{"compound": "Fe2RuRhPt2", "space_group": "P4mm", "system": "1 + 1 superlattice", "method": "DFT-PBEsol", "remark": "not the ground state", "E_form [eV atom⁻¹]": -0.05}
{"compound": "cubic calcium zirconate", "measured": "volume 12.99 Å³/atom (diffraction)", "method": "BLYP", "V/N [Å3/atom]": 14.5}
{"compound": "Ba₄ZnCd", "space_group": "P4/mmm", "system": "superlattice period 1 + 1", "method": "TASK", "electronic DOS in a window of about ±0.4 eV centered on the Fermi energy [states/eV per atom]": 0.828}
{"compound": "LaPrS₂Cl₂", "space_group": "P4mm", "system": "superlattice period 1 + 1", "method": "PET-OMat-S (machine-learned potential)", "V/N [Å3/atom]": 23.6}